Within r2SCAN+U+rVV10, CaCuF<sub>4</sub> in I4/mcm, No. 140 is found to have a largest atomic moment of 0.80 μB, a magnetisation of 0.00 T and a lead of parallel spins over the best other order of -1 meV per magnetic atom.
Sc<sub>12</sub>Co<sub>6</sub>Sb in Im-3, No. 204 was studied in r²SCAN (remark: the magnetic order is undecided), where its largest atomic moment equals 0.67 μB, its magnetisation equals 0.03 T, its size of the spin polarisation at Fermi level equals 56 % and its lead of parallel spins over the best other order equals 2 meV per magnetic atom.
Within r²SCAN, Fe3Pt4Al in Pmmm is found to have a largest atomic moment of 3.29 μB, a magnetisation of 1.11 T, a size of the spin polarisation at Fermi level of 57 % and a lead of parallel spins over the best other order of 21 meV per magnetic atom.
Experimentally, Mn2V2O7 (alpha, triclinic, P-1) has an ordered moment of 5.19 μB (single crystal, for Mn, 4 K, single-crystal neutron diffraction refinement). β-manganese pyrovanadate was studied in HSE06, where its largest atomic moment equals 4.19 μB, its magnetisation equals 0.00 T and its lead of parallel spins over the best other order equals -4 meV per magnetic atom.
Within r2SCAN+U, Fe<sub>2</sub>O<sub>2</sub>(TeO<sub>3</sub>) in P2<sub>1</sub>/c, No. 14 is found to have a largest atomic moment of 3.95 μB, a magnetisation of 0.00 T and a lead of parallel spins over the best other order of -128 meV per magnetic atom.
Within r2SCAN+U+rVV10, Co<sub>3</sub>Al<sub>2</sub>Si<sub>3</sub>O<sub>12</sub> garnet is found to have a largest atomic moment of 2.68 μB, a magnetisation of 0.00 T and a lead of parallel spins over the best other order of -1 meV per magnetic atom.
Within r²SCAN, FeInSn in Fddd, No. 70 is found to have a largest atomic moment of 2.63 μB, a magnetisation of 0.47 T, a size of the spin polarisation at Fermi level of 3 % and a lead of parallel spins over the best other order of 19 meV per magnetic atom.
Within HSE06, Y<sub>2</sub>MnSe<sub>4</sub> in Fd-3m, No. 227 is found to have a largest atomic moment of 4.47 μB, a magnetisation of 0.00 T and a lead of parallel spins over the best other order of -2 meV per magnetic atom.
Sc<sub>6</sub>MnAs<sub>2</sub> in P-62m, No. 189 was studied in r²SCAN, where its largest atomic moment equals 3.28 μB, its magnetisation equals 0.09 T, its size of the spin polarisation at Fermi level equals 41 % and its lead of parallel spins over the best other order equals 105 meV per magnetic atom.
As measured, LaMnSi (P4/nmm) has an ordered moment of 3.27 μB (for Mn, at 1.4 K, by neutron diffraction, on a polycrystal) and a saturation moment per atom of 0.08 μB (PbFCl type). Within revTPSS, LaMnSi in P4/nmm, No. 129 is found to have a largest atomic moment of 1.91 μB, a magnetisation of 0.36 T, a size of the spin polarisation at Fermi level of 74 % and a lead of parallel spins over the best other order of 8 meV per magnetic atom.
Mn<sub>8</sub>Co in I4/mmm, No. 139 was studied in r²SCAN, where its largest atomic moment equals 3.82 μB, its magnetisation equals 0.00 T and its size of the spin polarisation at Fermi level equals 0.00 %.
Mn<sub>5</sub>Fe<sub>5</sub>Si<sub>6</sub> in Amm2, No. 38 was studied in r²SCAN, where its largest atomic moment equals 3.23 μB, its magnetisation equals 1.48 T, its size of the spin polarisation at Fermi level equals 44.7 % and its lead of parallel spins over the best other order equals 20 meV per magnetic atom.
Within r²SCAN, Ti<sub>3</sub>Bi in Cmcm, No. 63 is found to have a largest atomic moment of 0.78 μB, a magnetisation of 0.00 T, a size of the spin polarisation at Fermi level of 0.00 % and a lead of parallel spins over the best other order of -31 meV per magnetic atom.
Within r²SCAN, MgMn<sub>2</sub>S<sub>4</sub> in I4<sub>1</sub>/amd, No. 141 is found to have a largest atomic moment of 3.63 μB, a magnetisation of 0.00 T and a lead of parallel spins over the best other order of -44 meV per magnetic atom.
Mn<sub>13</sub>Si<sub>3</sub> in P4mm, No. 99 was studied in r²SCAN (remark: the magnetic order is undecided), where its largest atomic moment equals 3.63 μB, its magnetisation equals 0.00 T and its size of the spin polarisation at Fermi level equals 0.00 %.
Within r2SCAN+U, Cu2VO5 in Pnnm is found to have a largest atomic moment of 0.67 μB.
GeV<sub>3</sub>O<sub>9</sub> in Cc, No. 9 was studied in r2SCAN+U (remark: the magnetic order is undecided), where its largest atomic moment equals 0.65 μB, its magnetisation equals 0.07 T and its lead of parallel spins over the best other order equals 0.3 meV per magnetic atom.
Fe<sub>6</sub>Ge<sub>5</sub> in C2/m, No. 12 was studied in r²SCAN, where its largest atomic moment equals 2.51 μB, its magnetisation equals 1.03 T, its size of the spin polarisation at Fermi level equals 17 % and its lead of parallel spins over the best other order equals 20 meV per magnetic atom.
Experiment gives Fe2N (Pbcn) an ordered moment of 0.06 μB (for Fe, average moment per Fe). Experiment gives Fe2N (ζ, Pbcn) a saturation moment per atom of 0.033 μB. Fe<sub>2</sub>N (diiron nitride) in P-1, No. 2 was studied in r²SCAN, where its largest atomic moment equals 2.90 μB, its magnetisation equals 1.19 T, its size of the spin polarisation at Fermi level equals 33 % and its lead of parallel spins over the best other order equals -45.9 meV per magnetic atom.
Within r²SCAN, CaV<sub>3</sub>O<sub>8</sub> in Cm, No. 8 (remark: the magnetic order is undecided) is found to have a largest atomic moment of 0.58 μB, a magnetisation of 0.08 T and a lead of parallel spins over the best other order of 0.0 meV per magnetic atom.
Ba2Ru3O10 in C2/m was studied in r²SCAN, where its largest atomic moment equals 1.29 μB and its magnetisation equals 0.00 T.
In the lab, NaVO2 (C2/m) shows an ordered moment of 0.98 μB (powder, for V). Within r²SCAN, NaVO2 in R-3m (remark: the magnetic order is undecided) is found to have a largest atomic moment of 1.46 μB and a magnetisation of 0.00 T.
LaFe2H6 in P6/mmm was studied in r²SCAN, where its largest atomic moment equals 2.09 μB, its magnetisation equals 0.00 T, its size of the spin polarisation at Fermi level equals 0.00 % and its lead of parallel spins over the best other order equals -27 meV per magnetic atom.
Within r²SCAN, PdCr2O6 in Pnnm is found to have a largest atomic moment of 1.66 μB, a magnetisation of 0.00 T and a lead of parallel spins over the best other order of -15 meV per magnetic atom.
La<sub>2</sub>Zn<sub>2</sub>Cl in R-3m, No. 166 was studied in r²SCAN (remark: the magnetic order is undecided), where its largest atomic moment equals 0.07 μB, its magnetisation equals 0.06 T and its size of the spin polarisation at Fermi level equals 3 %.
ZrFe<sub>6</sub>Ga<sub>6</sub> in Immm, No. 71 was studied in r²SCAN, where its largest atomic moment equals 2.56 μB, its magnetisation equals 0.90 T, its size of the spin polarisation at Fermi level equals 42 % and its lead of parallel spins over the best other order equals 25 meV per magnetic atom.
MgMo<sub>2</sub>O<sub>5</sub> in Cmcm, No. 63 was studied in r²SCAN, where its largest atomic moment equals 0.91 μB, its magnetisation equals 0.00 T and its lead of parallel spins over the best other order equals -33 meV per magnetic atom.
CoPb2 in I4/mcm was studied in r²SCAN, where its largest atomic moment equals 1.73 μB, its magnetisation equals 0.00 T, its size of the spin polarisation at Fermi level equals 0.00 % and its lead of parallel spins over the best other order equals -28 meV per magnetic atom.
MoCoP in Pnma, No. 62 was studied in r²SCAN (remark: the magnetic order is undecided), where its largest atomic moment equals 0.38 μB, its magnetisation equals 0.04 T, its size of the spin polarisation at Fermi level equals 38 % and its lead of parallel spins over the best other order equals 3 meV per magnetic atom.
In the lab, Ni0.8Mn0.2 (alloy) shows an ordered moment of 0.98 μB (for Mn, 96 K, in 20 kOe field, neutron diffuse scattering) and a saturation moment per atom of 0.43 μB (96 K, at elevated temperature, not extrapolated to 0 K, magnetization). Within r²SCAN, MnNi<sub>4</sub> in I4/m, No. 87 is found to have a largest atomic moment of 3.56 μB, a magnetisation of 1.36 T, a size of the spin polarisation at Fermi level of 58 % and a lead of parallel spins over the best other order of 56.6 meV per magnetic atom.
CaLaFeMoO<sub>6</sub> in Pc, No. 7 was studied in r2SCAN+U, where its largest atomic moment equals 3.94 μB, its magnetisation equals 0.29 T and its lead of parallel spins over the best other order equals -102 meV per magnetic atom.
Mn<sub>2</sub>TiSe<sub>4</sub> in Cm, No. 8 was studied in r²SCAN, where its largest atomic moment equals 4.21 μB, its magnetisation equals 0.00 T, its size of the spin polarisation at Fermi level equals 71 % and its lead of parallel spins over the best other order equals -69 meV per magnetic atom.